Computed values

ordered In₀.₄Al₀.₆N (R3m), substitutional Pb impurity at the In site (site 2 of 2), 1 in 6 by DFT-PBEsol -> calculated width of the largest electronic gap close to EF 0.560 eV, calculated E_LUMO − E_HOMO 0.000 eV
Ga3P2As (R3), Sb substituting for As (site 1 of 2), 1 in 4 by GW (G0W0@r2SCAN) -> calculated width of the largest electronic gap close to EF 1.716 eV, calculated E_LUMO − E_HOMO 1.716 eV
Cd₅ZnTe₆ (cadmium zinc telluride) (R3), substitutional Sb impurity at the Te site (site 3 of 4), 1 in 12 by hybrid DFT (HSE06) (remark: doubtful) -> calculated width of the largest electronic gap close to EF 1.300 eV, M_tot per cell 0.000 μB, highest spin moment of any atom 0.000 μB
ZnSnPAs (I212121), Be substituting for Zn, 1 in 8 by DFT (r2SCAN) -> calculated width of the largest electronic gap close to EF 0.858 eV, calculated E_LUMO − E_HOMO 0.858 eV
AgAl₃As₂Se₂ (P4̄m2) by DFT (LDA) -> calculated width of the largest electronic gap close to EF 0.922 eV, calculated E_LUMO − E_HOMO 0.922 eV
ordered Mg₀.₅Cd₀.₅S (P3m1), neutral Cd vacancy (site 2 of 2), 32-atom cell by HLE17 -> calculated width of the largest electronic gap close to EF 3.012 eV, calculated E_LUMO − E_HOMO 0.000 eV
rock-salt GaN (Fm-3m), Ag substituting for Ga, 1 in 16 by hybrid DFT (HSE06) -> calculated width of the largest electronic gap close to EF 0.632 eV, calculated E_LUMO − E_HOMO 0.632 eV, M_tot per cell 2 μB, highest spin moment of any atom 0.581 μB; vs expt.: undoped GaN (2H, P63mc): band gap = 3.44 eV (direct)
Ba2MnO3 (C2/c) by hybrid DFT (HSE06) (remark: not the ground state) -> calculated width of the largest electronic gap close to EF 2.706 eV, calculated E_LUMO − E_HOMO 2.706 eV, highest spin moment of any atom 4.132 μB
CdZn₅S₆ (cadmium zinc sulfide) (Cm), neutral S vacancy (site 2 of 6), 24-atom cell by HSE12 -> calculated width of the largest electronic gap close to EF 2.752 eV, calculated E_LUMO − E_HOMO 2.752 eV
ordered In₀.₂₅Ga₀.₇₅P₀.₅Sb₀.₅ (P4̄m2) by DFT (r2SCAN) -> calculated width of the largest electronic gap close to EF 0.397 eV, calculated E_LUMO − E_HOMO 0.397 eV
ZnAlNO (Pmc2₁), substitutional Cl impurity at the O site, 1 in 8 by BEEF-vdW -> calculated width of the largest electronic gap close to EF 2.012 eV, calculated E_LUMO − E_HOMO 0.000 eV
MgC₂ (magnesium acetylide) (P4₂/mnm), substitutional Te impurity at the Mg site, 25% Te by hybrid DFT (HSE06) -> calculated width of the largest electronic gap close to EF 0.654 eV, calculated E_LUMO − E_HOMO 0.654 eV
Ca2PtO4 (Pbam) by r2SCAN0 -> calculated width of the largest electronic gap close to EF 3.854 eV, calculated E_LUMO − E_HOMO 3.854 eV
Zn₃SSe₂ (Cm), neutral Se vacancy (site 4 of 4), 36-atom cell by DD-r2SCANH -> calculated width of the largest electronic gap close to EF 3.238 eV, calculated E_LUMO − E_HOMO 3.238 eV
MnGa₂S₃Te (P1), neutral S vacancy (site 2 of 3), 35-atom cell by HISS -> calculated width of the largest electronic gap close to EF 2.693 eV, calculated E_LUMO − E_HOMO 2.693 eV, M_tot per cell 25 μB, highest spin moment of any atom 4.537 μB
KInO₂ (potassium indium oxide) (R3̄m) by hybrid DFT (HSE06) -> calculated width of the largest electronic gap close to EF 3.727 eV, calculated E_LUMO − E_HOMO 3.727 eV
Ruddlesden-Popper Ba₂ZrO₄ (I4/mmm), substitutional Ti impurity at the Ba site, 1 in 10 by HISS -> calculated width of the largest electronic gap close to EF 4.753 eV, calculated E_LUMO − E_HOMO 0.413 eV, M_tot per cell 2 μB, highest spin moment of any atom 1.063 μB
Mg2Al2Se3Te2 (P-3m1), neutral Se vacancy (6-fold site), 36-atom cell by rVV10 -> calculated width of the largest electronic gap close to EF 1.161 eV, calculated E_LUMO − E_HOMO 0.000 eV
Sr₂Mn₂O₅ (strontium manganese oxide) (Pbam) by hybrid DFT (HSE06) (remark: not the ground state) -> calculated width of the largest electronic gap close to EF 1.662 eV, calculated E_LUMO − E_HOMO 1.662 eV, highest spin moment of any atom 3.395 μB; vs expt.: ordered moment = 3.44 μB (for Mn, at 20 K, by neutron diffraction, on a powder)
SnB₂TiO₆ (R3̄), substitutional vanadium impurity at the Ti site, 1 in 4 by hybrid DFT (HSE06) (remark: doubtful) -> calculated width of the largest electronic gap close to EF 1.900 eV
U2PdS4 (Fdd2) by hybrid DFT (HSE06) -> calculated width of the largest electronic gap close to EF 1.190 eV, calculated E_LUMO − E_HOMO 1.190 eV, highest spin moment of any atom 1.906 μB
Zn5In2S8 (I-4m2), Cd substituting for Zn (site 2 of 2), 1 in 10 by DD-r2SCANH -> calculated width of the largest electronic gap close to EF 3.051 eV, calculated E_LUMO − E_HOMO 3.051 eV; vs expt.: undoped Zn5In2S8 (P3m1): band gap = 2.88 eV (powder, diffuse reflectance)
MgBi₄O₈ (magnesium bismuth oxide) (P1̄), neutral Bi vacancy (site 1 of 3), 26-atom cell by vdW-DF-cx -> calculated width of the largest electronic gap close to EF 0.475 eV, calculated E_LUMO − E_HOMO 0.000 eV
Ga2SeS, Bi substituting for Se in a sheet, 1 in 8 by HISS -> calculated width of the largest electronic gap close to EF 1.504 eV, calculated E_LUMO − E_HOMO 0.896 eV, M_tot per cell 1 μB, highest spin moment of any atom 0.268 μB